Simulation summary

Compound, Symmetry, Case, Theory, Remark, Result, experiment
rutile-type silica, -, "O-site P, 1 of 16 replaced", HSE06@PBE, -, calculated gap between filled and empty levels 2.161 eV; net spin moment of the cell 1 μB; largest spin moment on one atom 0.344 μB, -
Ta2NbRu3, P4/mmm, "(110) surface, 8.7 Å film", PW91, -, density of states within about 0.2 eV of the Fermi level 0.645 states/eV per atom, -
CdZnSeTe, R3m, "(11-20) surface, 6.6 Å film", HSE06@PBE, -, electron affinity 3.7 eV, -
wurtzite InSb, P63mc, -, r2SCAN+D3(BJ), doubtful: the gap is so narrow that the bands may be crossed or inverted, calculated band gap 0.1 eV, "InSb (zinc blende, F-43m): band gap 0.24 eV"